trigonal ordered ScTe0.5Se0.5 in P3m1, under biaxial strain of +1.6% in the (0001) plane by rVV10 (remark: doubtful: the average over energy may be far from the value at the Fermi level itself, and can even change the other way) -> electronic DOS in a window of about ±0.4 eV centered on the Fermi energy 0.611 states/eV per atom
FeB-type TiSi in Pnma, +2% uniaxial strain along [100] by PBE -> maximum distance from Si to its first-shell neighbors 2.799 Å, average transverse strain -0.519 %
orthorhombic Hf3CoNiSi3 in Amm2, under biaxial strain of -0.8% in the (001) plane by PBE -> maximum distance from Hf to its first-shell neighbors 3.383 Å, εzz (z normal to the (001) plane) 0.762 %
rhombohedral MoCu in R-3m by r2SCAN -> average volume per atom 13.9 Å3/atom
HfSn in R-3m by LDA -> electronic DOS in a window of about ±0.2 eV centered on the Fermi energy 0.731 states/eV per atom
tetragonal Au4NI in I-4m2 by r2SCAN -> average volume per atom 20.0 Å3/atom
LuNbO4 in I41/amd by MACE-MPA-0 (machine-learned potential) -> average volume per atom 14.4 Å3/atom
hexagonal Hf2S in P63/mmc, under biaxial strain of -2.4% in the (0001) plane by PBE -> a-axis lattice constant 3.305 Å, cell length c 12.01 Å, theoretical density 11.37 g/cm3, average nearest-neighbor distance ⟨dNN⟩ 2.625 Å, shortest S–neighbor distance in the first coordination shell 2.625 Å, maximum distance from S to its first-shell neighbors 2.625 Å [expt.: unstrained Hf2S (P63/mmc): a = 3.377, c = 11.851 Å (powder, X-ray diffraction), density 11 g/cm³ (x-ray)]
HfNbZrTiO8 in I-4 by PBE -> theoretical bandgap energy 0.00 eV
10H-ZnS in P63mc by PBE -> electron band mass 0.17 m_e [expt.: ZnS (phase not stated): electron mass 0.28 m_e (at Γ)]
trigonal ordered WS1.75Se0.25 in P3m1, under biaxial strain of +0.8% in the (0001) plane by PBE+D3(BJ) -> lowest zone-center optical phonon frequency (negative if imaginary) 19.29 cm-1
hexagonal Ta5As6 in P63/mcm by SevenNet-0 (machine-learned potential) -> E_form -0.42 eV per atom